Computed values

BEEF-vdW run on Y₄AlAs₅ [I4/m] finished: electronic density of states near the Fermi level (within about 0.2 eV) = 0.116 states/eV per atom
MACE-MPA-0 (machine-learned potential) run on CsSe3Cl [R3m] (remark: doubtful: it relaxed to a cell whose proportions differ from the given one's by over 8%; without LO-TO splitting) finished: top zone-centre optical mode = 286 cm^-1
DFT (PBEsol) run on ZrNI, 2D sheet, cell parameters taken from UNI finished: mean nearest-neighbour (NN) spacing = 2.543 angstrom, height difference Δz between the highest and lowest atoms = 5.794 angstrom, average distance from the Zr site to its 4 nearest neighbors = 2.137 angstrom
HSE06+D3(BJ) run on C₂₄H₁₈N₆ [P1̄], P = 0.5 GPa finished: computed minimum direct band gap = 0.545 eV
optPBE-vdW run on CdO [Fm3̄m], cell parameters taken from CaO finished: electronic density of states near the Fermi level (within about 0.2 eV) = 0.300 states/eV per atom, mean Fermi speed = 2.081 10⁵ m/s, Hill-averaged shear modulus GH = 41.91 GPa, Hill-averaged Young's modulus = 111.5 GPa, elastic stiffness constant C11 = 157.2 GPa, elastic stiffness constant C12 = 85.61 GPa
DFT (PBEsol) run on Ni₃AgCuIn₃ [Pmm2], cell parameters taken from Ni₃AgCuAl₃ finished: electronic density of states near the Fermi level (within about 0.2 eV) = 0.423 states/eV per atom
r2SCAN+D3(BJ)-ATM run on CS₁₄ [R3̄m], P = 1 GPa finished: computed minimum direct band gap = 2.678 eV
DFT-LDA run on Pb₂ZrSnO₆ [Pm] (remark: doubtful) finished: hole effective mass (harmonic mean over directions) = 0.916 m₀
rev-vdW-DF2 run on Ge4SiC5 [R3m], at 4 GPa finished: electronic density of states near the Fermi level (within about 0.2 eV) = 0.163 states/eV per atom
r2SCAN meta-GGA run on ZnSc₂GeN₄ [I4̄2m] finished: computed band gap = 2.50 eV
AM05 run on Ti₂Se [P6₃/mmc] finished: mean atomic volume = 16.9 Å^3/atom; vs experiment: Ti2Se (Pnnm): volume 16.46 Å³/atom (diffraction)
r2SCAN meta-GGA run on Sn5S2SeTe2 [I4mm], at 2 GPa finished: unit-cell edge length a = 4.265 angstrom, length of lattice vector c = 30.59 angstrom, calculated density = 5.922 g/cm³, mean nearest-neighbour (NN) spacing = 2.810 angstrom, average distance from the Sn site to its 6 nearest neighbors = 3.039 angstrom
PBEsol+U+SOC run on Sr2Sc2O5 [P4/mmm] finished: average electron effective mass = 0.75 m₀
PET-OMat-S (machine-learned potential) run on TiZr2C2 [Immm], +2% biaxial strain in the (001) plane finished: mean atomic volume = 14.9 Å^3/atom
HSE06 hybrid DFT run on Al₁₀N₈AsP [C222] finished: computed band gap = 0.00 eV
PET-OMat-S (machine-learned potential) run on SnS [P4/nmm], initial space group Cmce (remark: doubtful: it includes the strain energy of another functional's geometry) finished: heat of formation = -0.33 eV per atom; vs experiment: SnS (Pnma): formation enthalpy -100 kJ/mol, or -0.5182 eV/atom (298 K)